Calculated properties

Formula; Symmetry; Theory; Volume [Å³ per atom]; lab value
α-V2O5; Pmmn; PET-OMAD-S+D3(BJ) (machine-learned potential); 12.1; volume 12.91 Å³/atom (diffraction)